Relaxed structures from a DFT study of Ag on Ta's site in Ta3N5 (Cmcm)

They can include metastable forms and reference structures, such as a clean host or a free molecule. Learned potentials proposed many of the starting structures, and made any amorphous part.

A periodic cell (AgN50Ta29, charge -4), relaxed in HSE06 with forces of up to 0.15 eV/Å left:
80
Lattice="0 -10.2616 0 0 0 10.2984 -9.6807 -5.1308 0" pbc="T T T"
Ta -7.747 -11.635 0.63
Ta -3.856 -11.641 0.632
Ta -9.676 -6.484 0.598
Ta -5.804 -6.506 0.627
Ta -1.911 -6.528 0.614
N -9.674 -12.208 0.727
N -5.798 -12.233 0.767
N -7.747 -7.093 0.763
N -3.879 -7.121 0.763
N -1.925 -1.974 0.763
N -9.678 -14.895 1.142
N -7.775 -9.778 1.241
N -3.906 -9.784 1.229
N -5.783 -4.656 1.231
N -1.935 -4.687 1.238
N -3.856 -2.43 2.539
N -7.714 -12.703 2.561
Ta -0.01 -8.272 2.648
Ta -7.779 -8.237 2.6
Ta -3.895 -8.239 2.581
N -1.959 -7.611 2.573
N -5.829 -7.538 2.573
Ta -5.8 -3.104 2.575
Ta -1.937 -3.143 2.576
N -0.008 -2.477 2.554
N -0.013 -9.813 3.748
N -3.861 -9.767 3.931
N -7.67 -9.736 3.935
N -1.994 -4.67 3.925
N -5.783 -4.637 3.934
N -9.658 -12.032 4.223
N -5.759 -12.213 4.329
N -1.952 -2.009 4.341
N -3.897 -7.098 4.361
N -7.774 -7.049 4.403
Ta -7.757 -11.652 4.547
Ta -3.849 -11.611 4.55
Ta -0.048 -1.255 4.532
Ta -1.892 -6.583 4.582
Ta -5.824 -6.491 4.558
Ta -7.747 -8.876 5.745
Ta -1.931 -3.801 5.709
Ta -3.84 -8.842 5.772
Ta -5.777 -3.717 5.755
N -7.583 -13.213 5.894
N -5.795 -8.24 5.915
N -1.993 -8.18 5.925
N -3.857 -3.124 5.916
N -0.002 -3.359 5.96
Ag -9.248 -14.389 6.361
N -7.684 -10.691 6.388
N -3.848 -10.732 6.372
N -5.814 -5.588 6.381
N -1.962 -5.61 6.39
N -0.478 -0.813 6.358
Ta -3.845 -12.279 7.733
Ta -7.716 -12.229 7.706
N -7.734 -7.82 7.739
Ta -1.898 -7.165 7.681
Ta -5.806 -7.145 7.727
Ta -0.047 -2.101 7.693
N -5.75 -12.974 7.772
N -3.901 -7.856 7.762
N -1.972 -2.807 7.766
N -9.649 -12.669 7.944
N -7.634 -10.72 9.1
N -3.853 -10.743 9.077
N -9.63 -5.641 9.051
N -5.796 -5.608 9.081
N -2.007 -5.627 9.1
N -7.707 -13.417 9.549
N -1.939 -8.331 9.528
Ta -9.661 -14.024 9.637
N -5.812 -8.269 9.556
N -0.003 -3.21 9.578
N -3.861 -3.141 9.584
Ta -7.748 -8.882 9.7
Ta -3.872 -8.891 9.679
Ta -5.797 -3.757 9.685
Ta -1.943 -3.79 9.687

A periodic cell (AgN50Ta29, charge +1, atomic moments summing to 0.7 μB), relaxed in HSE06 with forces of up to 0.17 eV/Å left:
80
Lattice="0 -10.2616 0 0 0 10.2984 -9.6807 -5.1308 0" pbc="T T T"
Ta -7.703 -11.69 0.628
Ta -3.876 -11.634 0.596
Ta -5.824 -6.523 0.615
Ta -1.976 -6.533 0.632
Ta -0.026 -1.367 0.649
N -7.782 -7.137 0.744
N -5.792 -12.267 0.753
N -3.897 -7.124 0.756
N -0.005 -7.138 0.764
N -1.943 -1.994 0.764
N -7.71 -9.823 1.224
N -3.875 -9.804 1.218
N -5.83 -4.671 1.201
N -1.975 -4.67 1.242
N -0.034 -9.819 1.27
N -7.713 -12.684 2.533
N -5.815 -7.597 2.543
Ta -7.692 -8.285 2.552
Ta -3.878 -8.271 2.574
Ta -0.002 -8.19 2.593
N -1.956 -7.616 2.555
Ta -5.816 -3.146 2.588
Ta -2.017 -3.15 2.587
N -3.885 -2.462 2.582
N 0 -2.397 2.572
N -7.776 -9.772 3.923
N -3.919 -9.784 3.931
N -5.779 -4.685 3.901
N -1.959 -4.617 3.957
N -9.249 -14.816 4.114
N -0.01 -6.971 4.199
N -7.717 -7.146 4.346
Ta -9.63 -6.551 4.304
N -5.825 -12.272 4.4
N -3.877 -7.117 4.359
N -1.92 -1.872 4.356
Ta -7.789 -11.642 4.482
Ta -3.895 -11.614 4.537
Ta -5.778 -6.52 4.537
Ta -1.884 -6.551 4.599
N -8.773 -14.611 5.364
N -7.883 -13.608 5.677
Ta -7.743 -8.868 5.748
Ta -5.805 -3.795 5.746
Ta -1.928 -3.716 5.739
Ta -3.863 -8.863 5.773
N -5.838 -8.299 5.911
N -2.01 -8.187 5.933
N -9.666 -7.982 5.896
N -3.854 -3.183 5.898
N -7.779 -10.782 6.328
N -3.857 -10.755 6.366
N -5.815 -5.639 6.359
N -1.827 -5.553 6.391
Ag -0.599 -9.79 6.91
N -5.867 -12.994 7.63
Ta -3.902 -12.298 7.702
Ta -7.807 -12.245 7.716
Ta -5.806 -7.181 7.739
Ta -1.921 -7.126 7.69
N -1.954 -2.697 7.746
N -7.747 -7.909 7.752
N -3.906 -7.848 7.753
N -0.008 -7.665 7.933
Ta -0.007 -2.191 7.94
N -0.045 -0.501 8.974
N -7.721 -10.779 9.066
N -3.883 -10.766 9.068
N -5.848 -5.646 9.067
N -2.029 -5.62 9.106
N -3.915 -3.174 9.504
N -7.741 -13.441 9.559
N -5.814 -8.313 9.556
N -1.958 -8.298 9.556
N -0.017 -3.246 9.569
Ta -7.697 -8.949 9.702
Ta -3.876 -8.908 9.677
Ta -0.022 -8.819 9.713
Ta -5.843 -3.798 9.674
Ta -2.03 -3.803 9.706

A periodic cell (AgN50Ta29, charge -2, atomic moments summing to 1.6 μB), relaxed in HSE06 with forces of up to 0.15 eV/Å left:
80
Lattice="0 -10.2616 0 0 0 10.2984 -9.6807 -5.1308 0" pbc="T T T"
Ta -7.734 -11.636 0.608
Ta -3.86 -11.634 0.621
Ta -9.676 -6.499 0.612
Ta -5.812 -6.505 0.623
Ta -1.936 -6.504 0.609
N 0 -7.093 0.732
N -5.799 -12.239 0.761
N -7.748 -7.101 0.769
N -3.881 -7.108 0.76
N -1.934 -1.971 0.77
N -7.751 -9.792 1.228
N -3.891 -9.782 1.224
N -0.004 -9.772 1.195
N -5.797 -4.652 1.225
N -1.939 -4.659 1.228
N -0.003 -2.486 2.547
N -7.727 -12.689 2.561
Ta -7.771 -8.26 2.578
Ta -3.898 -8.242 2.568
Ta -0.013 -8.218 2.568
N -5.819 -7.566 2.562
N -1.957 -7.561 2.559
Ta -5.809 -3.109 2.575
Ta -1.935 -3.126 2.58
N -3.865 -2.428 2.566
N -0.001 -9.837 3.729
N -7.712 -9.788 3.934
N -3.881 -9.78 3.928
N -1.97 -4.657 3.933
N -5.798 -4.648 3.929
N -0.002 -7.016 4.291
N -5.785 -12.235 4.359
N -7.751 -7.105 4.368
N -3.899 -7.102 4.357
N -1.929 -1.976 4.373
Ta -3.853 -11.635 4.538
Ta -5.823 -6.499 4.54
Ta -7.744 -11.667 4.551
Ta -1.938 -6.535 4.551
Ta -9.676 -6.44 4.553
Ta -7.753 -8.907 5.747
Ta -1.922 -3.772 5.745
Ta -3.892 -8.886 5.756
Ag -0.005 -8.858 5.812
Ta -5.789 -3.752 5.766
N -7.639 -13.34 5.925
N -9.676 -8.388 5.928
N -5.818 -8.265 5.916
N -2.043 -8.205 5.931
N -3.854 -3.135 5.915
N -7.71 -10.738 6.379
N -3.862 -10.741 6.372
N -9.67 -5.776 6.357
N -5.813 -5.61 6.371
N -1.962 -5.605 6.377
Ta -7.727 -12.285 7.704
Ta -3.847 -12.281 7.726
N -7.736 -7.864 7.746
Ta -9.67 -7.172 7.709
Ta -5.809 -7.151 7.731
Ta -1.926 -7.154 7.707
N -1.935 -2.724 7.742
N -5.768 -12.968 7.752
N -3.908 -7.838 7.759
N -9.676 -12.813 7.853
N -7.697 -10.74 9.082
N -3.863 -10.743 9.079
N -9.676 -5.619 9.066
N -5.807 -5.612 9.079
N -1.974 -5.609 9.081
N -7.724 -13.428 9.54
N -1.95 -8.298 9.539
N -5.817 -8.279 9.559
N 0.001 -3.171 9.57
N -3.86 -3.148 9.556
Ta -7.751 -8.895 9.681
Ta -3.885 -8.887 9.676
Ta -0.002 -8.886 9.655
Ta -5.802 -3.759 9.682
Ta -1.938 -3.767 9.684

A periodic cell (AgN50Ta29, atomic moments summing to 1.4 μB), relaxed in HSE06 with forces of up to 0.83 eV/Å left:
80
Lattice="0 -10.2616 0 0 0 10.2984 -9.6807 -5.1308 0" pbc="T T T"
Ta -7.688 -11.664 0.591
Ta -3.856 -11.627 0.618
Ta -5.814 -6.491 0.621
Ta -1.986 -6.522 0.61
N -0.001 -7.098 0.724
Ta -9.676 -6.502 0.68
N -5.784 -12.249 0.753
N -7.755 -7.105 0.764
N -3.894 -7.112 0.751
N -1.923 -1.974 0.774
N -9.676 -14.916 1.195
N -7.714 -9.814 1.228
N -3.874 -9.787 1.223
N -5.805 -4.654 1.22
N -1.971 -4.67 1.237
N -7.721 -12.705 2.537
Ta -0.011 -8.132 2.501
N -9.673 -7.595 2.534
N -5.797 -7.592 2.544
N -1.966 -7.558 2.533
Ta -7.659 -8.313 2.553
Ta -3.877 -8.258 2.578
Ta -2.024 -3.167 2.568
Ta -5.827 -3.127 2.584
N -3.877 -2.452 2.561
N -3.881 -9.775 3.932
N -0.013 -9.764 3.861
N -5.802 -4.649 3.927
N -7.679 -9.784 3.951
N -1.967 -4.64 3.953
N 0 -6.994 4.188
N -7.699 -7.125 4.333
N -5.794 -12.236 4.36
N -3.875 -7.101 4.363
Ta -9.649 -6.773 4.373
N -1.949 -1.95 4.356
Ta -3.89 -11.615 4.545
Ta -7.79 -11.707 4.596
Ta -1.88 -6.562 4.595
Ta -5.774 -6.48 4.559
N -9.34 -15.125 5.045
Ta -7.697 -8.892 5.729
Ta -1.964 -3.741 5.734
Ta -3.848 -8.862 5.775
Ta -5.832 -3.718 5.777
N -7.66 -13.293 5.931
N -5.811 -8.284 5.923
N -2.007 -8.177 5.937
N -9.663 -8.096 5.916
N -3.85 -3.149 5.918
N -7.84 -10.703 6.392
N -3.841 -10.744 6.374
N -5.826 -5.61 6.368
N -1.855 -5.563 6.386
Ag -0.55 -9.739 6.949
Ta -7.762 -12.289 7.661
Ta -3.867 -12.28 7.732
Ta -5.794 -7.145 7.735
Ta -1.917 -7.122 7.688
N -5.761 -12.981 7.75
N -7.732 -7.852 7.767
N -3.901 -7.838 7.759
N -1.933 -2.724 7.76
N -0.001 -7.605 7.945
Ta -9.668 -7.326 7.955
N -0.032 -0.493 8.932
N -7.631 -10.746 9.085
N -3.849 -10.749 9.082
N -5.812 -5.621 9.077
N -2.032 -5.605 9.089
N -7.726 -13.434 9.541
N -9.674 -8.347 9.599
N -5.797 -8.287 9.559
N -1.952 -8.288 9.556
N -3.873 -3.154 9.563
Ta -7.662 -8.934 9.69
Ta -3.868 -8.892 9.677
Ta -0.003 -8.823 9.668
Ta -5.814 -3.767 9.668
Ta -2.013 -3.793 9.703

A periodic cell (AgN50Ta29, charge +4), relaxed in DD-RSH-CAM with forces of up to 0.35 eV/Å left:
80
Lattice="0 -10.2616 0 0 0 10.2984 -9.6807 -5.1308 0" pbc="T T T"
Ta -7.73 -11.623 0.584
Ta -3.881 -11.629 0.589
Ta -9.617 -6.483 0.622
Ta -5.744 -6.475 0.602
N -5.809 -12.25 0.743
Ta -1.928 -6.513 0.675
N -1.907 -1.971 0.732
N -9.66 -12.259 0.767
N -7.692 -7.098 0.752
N -3.839 -7.116 0.769
N -9.657 -14.919 1.217
N -7.651 -9.776 1.204
N -3.837 -9.785 1.212
N -5.835 -4.649 1.207
N -1.998 -4.638 1.227
Ta -7.613 -8.249 2.527
N -9.65 -7.52 2.527
N -1.918 -7.541 2.549
Ta -2.017 -3.073 2.529
N -3.89 -2.426 2.547
Ta -9.653 -13.369 2.618
N -7.738 -12.671 2.572
Ta -3.816 -8.289 2.611
N -5.728 -7.594 2.578
Ta -5.831 -3.117 2.558
N -3.798 -9.794 3.95
N -7.765 -9.731 3.92
N -5.689 -4.656 3.904
N -1.887 -4.553 3.883
N -9.55 -14.928 3.975
Ta -9.614 -6.593 4.233
N -7.676 -7.058 4.325
N -0.032 -7.022 4.309
N -5.814 -12.243 4.363
Ta -1.894 -6.341 4.387
N -1.94 -1.974 4.376
Ta -7.75 -11.599 4.48
Ta -3.896 -11.634 4.52
N -3.773 -7.189 4.487
Ta -5.744 -6.47 4.498
Ta -7.827 -8.854 5.728
Ag -9.558 -13.958 5.826
Ta -4.112 -8.886 5.803
Ta -5.759 -3.779 5.761
Ta -1.918 -3.671 5.784
N -7.618 -13.286 5.865
N -5.892 -8.35 5.904
N -9.668 -7.964 5.896
N -3.831 -3.171 5.908
N -7.844 -10.682 6.348
N -1.875 -5.653 6.269
N -5.83 -5.636 6.329
N -4.096 -10.789 6.364
N -1.928 -9.811 6.456
N -1.141 -10.565 6.725
N -3.748 -7.79 7.523
N -5.798 -12.989 7.716
Ta -3.915 -12.297 7.725
Ta -7.749 -12.23 7.658
N -7.703 -7.765 7.749
N -0.023 -7.719 7.677
N -1.937 -2.733 7.729
Ta -5.779 -7.105 7.756
Ta -1.889 -6.92 7.818
Ta -9.645 -7.229 7.938
N -9.617 -5.605 9.026
N -7.689 -10.722 9.061
N -3.806 -10.745 9.064
N -5.755 -5.607 9.066
N -1.888 -5.56 9.11
N -7.757 -13.391 9.487
N -9.641 -8.321 9.534
N -5.712 -8.291 9.48
N -1.906 -8.249 9.525
N -3.887 -3.159 9.547
Ta -9.664 -13.975 9.718
Ta -7.627 -8.901 9.669
Ta -3.796 -8.912 9.714
Ta -5.838 -3.738 9.675
Ta -1.99 -3.695 9.741

A periodic cell (AgN50Ta29, charge +3, atomic moments summing to 0.8 μB), relaxed in DD-RSH-CAM with forces of up to 0.37 eV/Å left:
80
Lattice="0 -10.2616 0 0 0 10.2984 -9.6807 -5.1308 0" pbc="T T T"
Ta -7.729 -11.626 0.581
Ta -3.873 -11.634 0.587
Ta -9.607 -6.472 0.601
Ta -5.745 -6.476 0.595
N -9.664 -12.247 0.75
N -5.806 -12.246 0.738
N -7.687 -7.097 0.745
Ta -1.932 -6.512 0.676
N -1.896 -1.973 0.718
N -3.845 -7.118 0.767
N -9.666 -14.912 1.175
N -7.667 -9.774 1.198
N -3.842 -9.791 1.206
N -5.821 -4.651 1.199
N -1.998 -4.641 1.23
Ta -7.615 -8.253 2.527
N -1.925 -7.551 2.539
N -9.648 -7.531 2.502
Ta -5.825 -3.108 2.548
Ta -2.01 -3.082 2.517
N -3.871 -2.429 2.525
Ta -9.657 -13.378 2.604
N -7.738 -12.692 2.562
Ta -3.823 -8.29 2.609
N -5.734 -7.594 2.575
N -9.634 -14.971 3.868
N -3.789 -9.794 3.937
N -7.725 -9.74 3.922
N -5.7 -4.651 3.892
N -1.888 -4.564 3.883
Ta -9.63 -6.594 4.199
N -5.793 -12.24 4.325
N -7.684 -7.055 4.323
N -0.02 -7 4.273
Ta -1.888 -6.35 4.382
N -1.938 -1.99 4.373
Ta -7.748 -11.622 4.508
Ta -3.89 -11.63 4.522
N -3.781 -7.19 4.479
Ta -5.753 -6.457 4.5
Ta -7.831 -8.859 5.716
Ta -5.77 -3.756 5.749
Ag -9.581 -13.952 5.784
Ta -4.114 -8.89 5.798
Ta -1.921 -3.675 5.791
N -7.59 -13.273 5.888
N -5.892 -8.358 5.903
N -9.673 -7.973 5.901
N -3.831 -3.164 5.903
N -1.875 -5.663 6.261
N -5.821 -5.634 6.324
N -4.094 -10.789 6.353
N -7.894 -10.677 6.355
N -1.803 -9.798 6.46
N -1.217 -10.672 6.836
N -3.745 -7.814 7.516
N -5.783 -12.989 7.731
Ta -3.918 -12.301 7.716
Ta -7.763 -12.242 7.655
N -7.702 -7.753 7.74
Ta -5.773 -7.103 7.742
N -1.944 -2.793 7.74
N -0.036 -7.671 7.751
Ta -1.88 -6.922 7.833
Ta -9.634 -7.231 7.919
N -9.588 -5.596 9.001
N -3.796 -10.751 9.055
N -7.66 -10.722 9.058
N -5.744 -5.606 9.056
N -1.894 -5.561 9.117
N -7.747 -13.389 9.488
N -9.635 -8.319 9.524
N -5.715 -8.286 9.472
N -1.925 -8.259 9.533
N -3.88 -3.156 9.557
Ta -9.666 -13.959 9.687
Ta -7.629 -8.902 9.662
Ta -3.806 -8.92 9.712
Ta -5.828 -3.736 9.666
Ta -1.985 -3.697 9.725

A periodic cell (AgN50Ta29, charge +2), relaxed in DD-RSH-CAM with forces of up to 0.29 eV/Å left:
80
Lattice="0 -10.2616 0 0 0 10.2984 -9.6807 -5.1308 0" pbc="T T T"
Ta -3.871 -11.62 0.6
Ta -5.822 -6.51 0.615
Ta -1.988 -6.517 0.618
Ta -7.681 -11.685 0.66
N -7.782 -7.134 0.745
Ta -0.028 -1.351 0.659
N -5.781 -12.259 0.767
N -3.894 -7.118 0.752
N -0.004 -7.126 0.763
N -1.94 -1.988 0.768
N -7.689 -9.817 1.231
N -3.867 -9.797 1.216
N -5.824 -4.666 1.203
N -1.996 -4.665 1.243
N -0.034 -9.81 1.271
N -7.709 -12.691 2.537
Ta -0.023 -8.157 2.536
N -5.814 -7.588 2.533
N -1.963 -7.62 2.549
Ta -7.673 -8.275 2.556
Ta -3.883 -8.264 2.574
Ta -2.031 -3.152 2.583
Ta -5.807 -3.147 2.607
N -3.882 -2.461 2.591
N 0 -2.403 2.579
N -7.747 -9.77 3.915
N -3.936 -9.78 3.928
N -5.774 -4.682 3.904
N -1.971 -4.612 3.967
N -9.269 -14.828 4.13
N -0.016 -6.957 4.172
Ta -9.653 -6.616 4.314
N -5.828 -12.283 4.421
N -7.71 -7.158 4.36
N -3.879 -7.119 4.354
N -1.931 -1.851 4.368
Ta -7.792 -11.622 4.451
Ta -3.899 -11.595 4.542
Ta -5.771 -6.504 4.542
Ta -1.878 -6.547 4.597
N -8.693 -14.663 5.278
N -7.926 -13.671 5.57
Ta -1.913 -3.735 5.748
Ta -7.731 -8.875 5.755
Ta -3.871 -8.857 5.776
Ta -5.751 -3.772 5.774
N -5.832 -8.301 5.919
N -2.007 -8.17 5.924
N -9.662 -8.008 5.893
N -3.847 -3.206 5.917
N -7.804 -10.813 6.308
N -3.842 -10.75 6.367
N -5.799 -5.625 6.36
N -1.798 -5.551 6.398
Ag -0.731 -9.816 6.864
N -5.881 -12.975 7.614
Ta -3.893 -12.284 7.718
Ta -5.799 -7.174 7.74
Ta -1.903 -7.123 7.69
Ta -7.789 -12.173 7.785
N -7.739 -7.915 7.752
N -3.901 -7.842 7.753
N -1.951 -2.671 7.751
N -9.666 -12.794 7.924
Ta -9.676 -7.32 7.958
N -0.009 -0.498 8.97
N -7.701 -10.758 9.089
N -3.884 -10.756 9.07
N -5.856 -5.639 9.065
N -2.03 -5.613 9.098
N -1.945 -8.298 9.546
N -3.919 -3.168 9.499
N -7.731 -13.427 9.583
N -5.808 -8.305 9.557
N -0.019 -3.245 9.569
Ta -7.684 -8.916 9.726
Ta -3.868 -8.897 9.674
Ta -0.008 -8.819 9.683
Ta -5.843 -3.802 9.686
Ta -2.039 -3.796 9.704

A periodic cell (AgN50Ta29, charge +1, atomic moments summing to 0.7 μB), relaxed in DD-RSH-CAM with forces of up to 0.24 eV/Å left:
80
Lattice="0 -10.2616 0 0 0 10.2984 -9.6807 -5.1308 0" pbc="T T T"
Ta -7.744 -11.618 0.594
Ta -3.871 -11.641 0.601
Ta -9.611 -6.459 0.581
Ta -5.753 -6.477 0.604
N -9.671 -12.208 0.743
N -5.808 -12.24 0.745
N -7.699 -7.093 0.748
Ta -1.922 -6.51 0.692
N -1.891 -1.96 0.713
N -3.859 -7.115 0.787
N -9.672 -14.892 1.117
N -7.727 -9.758 1.21
N -3.863 -9.789 1.213
N -5.805 -4.654 1.21
N -1.958 -4.632 1.234
N -1.94 -7.572 2.544
N -9.658 -7.491 2.537
Ta -5.819 -3.107 2.545
Ta -1.968 -3.067 2.528
N -3.853 -2.416 2.511
Ta -9.661 -13.401 2.603
N -7.73 -12.719 2.553
Ta -3.851 -8.284 2.623
Ta -7.673 -8.237 2.564
N -5.768 -7.584 2.596
N -9.674 -14.989 3.752
N -3.787 -9.806 3.934
N -7.678 -9.736 3.931
N -5.711 -4.66 3.901
N -1.937 -4.575 3.873
N -0.002 -6.892 4.194
N -5.778 -12.253 4.308
Ta -9.665 -6.501 4.296
N -7.718 -7.032 4.376
Ta -1.895 -6.354 4.378
N -1.948 -2.04 4.382
Ta -7.744 -11.645 4.545
Ta -3.881 -11.642 4.517
N -3.792 -7.193 4.476
Ta -5.763 -6.463 4.52
Ta -7.817 -8.873 5.723
Ag -0.042 -8.614 5.74
Ta -5.774 -3.736 5.75
Ta -4.061 -8.914 5.824
Ta -1.916 -3.716 5.793
N -7.583 -13.256 5.908
N -5.851 -8.368 5.916
N -3.841 -3.169 5.914
N -0.002 -3.019 5.938
N -4.112 -10.807 6.349
N -1.896 -5.694 6.262
N -5.812 -5.626 6.339
N -7.859 -10.683 6.369
N -0.914 -0.528 6.431
N -1.735 -9.953 6.503
N -3.752 -7.828 7.543
Ta -7.753 -12.253 7.665
Ta -3.902 -12.297 7.722
N -7.701 -7.736 7.728
Ta -5.77 -7.109 7.736
N -1.957 -2.792 7.742
N -5.766 -13.008 7.759
N -0.029 -7.574 7.848
Ta -9.655 -7.217 7.856
Ta -1.881 -6.939 7.863
N -9.596 -5.587 8.973
N -7.628 -10.715 9.071
N -3.812 -10.747 9.058
N -5.744 -5.607 9.065
N -1.938 -5.557 9.127
N -7.738 -13.39 9.504
N -9.64 -8.298 9.51
N -5.731 -8.282 9.483
Ta -9.672 -13.974 9.631
N -1.944 -8.257 9.558
N -3.871 -3.147 9.578
Ta -7.652 -8.893 9.674
Ta -3.82 -8.921 9.719
Ta -5.822 -3.737 9.665
Ta -1.968 -3.688 9.724

A periodic cell (AgN50Ta29), relaxed in DD-RSH-CAM with forces of up to 0.58 eV/Å left:
80
Lattice="0 -10.2616 0 0 0 10.2984 -9.6807 -5.1308 0" pbc="T T T"
Ta -7.674 -11.657 0.579
Ta -3.852 -11.617 0.627
Ta -5.805 -6.486 0.629
Ta -1.987 -6.519 0.595
N -9.68 -12.206 0.722
Ta -9.663 -6.512 0.712
N -5.784 -12.246 0.764
N -7.741 -7.1 0.764
N -3.888 -7.114 0.761
N -1.927 -1.966 0.773
N -9.645 -14.9 1.178
N -7.699 -9.817 1.234
N -3.873 -9.784 1.232
N -5.803 -4.654 1.226
N -1.985 -4.679 1.237
N -7.72 -12.727 2.547
Ta -0.01 -8.093 2.466
N -9.672 -7.643 2.483
N -1.96 -7.578 2.542
Ta -7.653 -8.33 2.552
Ta -3.879 -8.256 2.588
N -5.795 -7.597 2.552
Ta -2.033 -3.185 2.558
Ta -5.823 -3.127 2.587
N -3.876 -2.458 2.559
N -0.103 -9.937 3.723
N -3.875 -9.779 3.939
N -5.802 -4.649 3.935
N -7.678 -9.781 3.963
N -1.968 -4.648 3.957
N -9.678 -12.134 4.191
N -7.709 -7.103 4.34
Ta -9.664 -6.79 4.335
N -5.793 -12.234 4.361
N -3.874 -7.1 4.368
N -1.959 -1.971 4.362
Ta -7.791 -11.708 4.61
Ta -3.891 -11.616 4.554
Ta -1.876 -6.56 4.597
Ta -5.777 -6.477 4.569
N -9.464 -15.101 4.915
Ta -7.717 -8.887 5.74
Ta -1.952 -3.742 5.739
Ta -3.859 -8.864 5.781
Ta -5.819 -3.72 5.785
N -7.65 -13.287 5.944
N -5.821 -8.279 5.931
N -2.011 -8.184 5.941
N -3.847 -3.15 5.934
N -9.672 -8.107 5.95
N -7.845 -10.699 6.399
N -3.851 -10.742 6.378
N -5.826 -5.606 6.378
N -1.853 -5.569 6.387
Ag -0.428 -9.639 6.931
Ta -7.754 -12.276 7.663
Ta -3.869 -12.277 7.74
Ta -5.793 -7.144 7.742
Ta -1.92 -7.118 7.685
N -5.758 -12.981 7.765
N -7.726 -7.852 7.785
N -3.905 -7.838 7.769
N -1.941 -2.716 7.779
N -9.68 -12.684 7.961
Ta -9.669 -7.327 7.973
N -0.004 -0.479 8.909
N -7.613 -10.738 9.089
N -3.85 -10.747 9.087
N -5.809 -5.618 9.085
N -2.05 -5.6 9.092
N -7.725 -13.427 9.542
N -1.947 -8.297 9.55
N -9.674 -8.344 9.613
N -5.791 -8.286 9.568
N -3.878 -3.151 9.576
Ta -7.655 -8.923 9.691
Ta -3.865 -8.896 9.68
Ta 0 -8.836 9.66
Ta -5.817 -3.767 9.669
Ta -2.021 -3.783 9.699

A periodic cell (AgN50Ta29, charge -1, atomic moments summing to 0.8 μB), relaxed in DD-RSH-CAM with forces of up to 0.11 eV/Å left:
80
Lattice="0 -10.2616 0 0 0 10.2984 -9.6807 -5.1308 0" pbc="T T T"
Ta -7.73 -11.63 0.608
Ta -3.858 -11.633 0.618
Ta -9.673 -6.501 0.611
Ta -5.811 -6.504 0.619
Ta -1.937 -6.5 0.611
N 0 -7.097 0.733
N -5.8 -12.241 0.765
N -7.748 -7.102 0.769
N -3.879 -7.109 0.764
N -1.932 -1.973 0.77
N -7.751 -9.79 1.223
N -3.883 -9.786 1.226
N -0.004 -9.778 1.213
N -5.803 -4.655 1.226
N -1.936 -4.658 1.224
Ta -0.013 -8.23 2.539
N -0.002 -2.482 2.542
N -7.743 -12.679 2.573
Ta -7.769 -8.269 2.57
Ta -3.894 -8.244 2.563
N -5.816 -7.583 2.566
N -1.942 -7.547 2.57
Ta -5.814 -3.112 2.569
Ta -1.936 -3.134 2.571
N -3.868 -2.447 2.57
N -0.004 -9.864 3.7
N -7.769 -9.808 3.935
N -3.865 -9.787 3.926
N -5.812 -4.653 3.929
N -1.912 -4.677 3.933
N -5.785 -12.236 4.366
N -0.003 -7.156 4.398
N -7.747 -7.122 4.365
N -3.897 -7.105 4.364
N -1.93 -1.993 4.37
Ta -3.847 -11.639 4.532
Ta -9.674 -6.494 4.548
Ta -5.825 -6.502 4.535
Ta -7.713 -11.676 4.568
Ta -1.967 -6.54 4.568
Ta -7.751 -8.915 5.75
Ag -0.006 -8.878 5.676
Ta -3.9 -8.912 5.759
Ta -5.781 -3.775 5.773
Ta -1.921 -3.781 5.75
N -7.641 -13.364 5.937
N -9.673 -8.324 5.917
N -5.823 -8.281 5.915
N -2.039 -8.227 5.946
N -3.847 -3.151 5.913
N -9.673 -5.696 6.315
N -3.869 -10.756 6.371
N -7.704 -10.744 6.386
N -5.801 -5.624 6.371
N -1.968 -5.611 6.384
N -5.769 -12.976 7.745
Ta -7.725 -12.294 7.716
Ta -3.844 -12.287 7.726
N -7.744 -7.845 7.74
Ta -5.805 -7.158 7.729
Ta -1.921 -7.162 7.725
Ta -9.668 -7.126 7.721
N -1.923 -2.705 7.733
N -3.902 -7.846 7.751
N -9.674 -12.833 7.851
N -7.714 -10.74 9.079
N -3.862 -10.748 9.079
N -9.673 -5.6 9.065
N -5.803 -5.618 9.079
N -1.956 -5.609 9.08
N -7.722 -13.426 9.544
N -1.952 -8.296 9.544
N -3.857 -3.157 9.549
N 0.001 -3.145 9.542
Ta -0.002 -8.869 9.647
N -5.818 -8.288 9.554
Ta -7.75 -8.896 9.671
Ta -3.887 -8.896 9.675
Ta -5.801 -3.767 9.68
Ta -1.937 -3.768 9.678
